How well do first-principles methods describe K2MnS2 (Ibam)?

Volume: calculated: r2SCAN 26.68 Å³/atom; HSE06 27.31 Å³/atom; r2SCAN+rVV10 26.11 Å³/atom; PBE 26.79 Å³/atom; PBEsol 26.22 Å³/atom; MACE-MPA-0+D3(BJ) (machine-learned potential) 26.77 Å³/atom | measured: 27.06 Å³/atom (diffraction)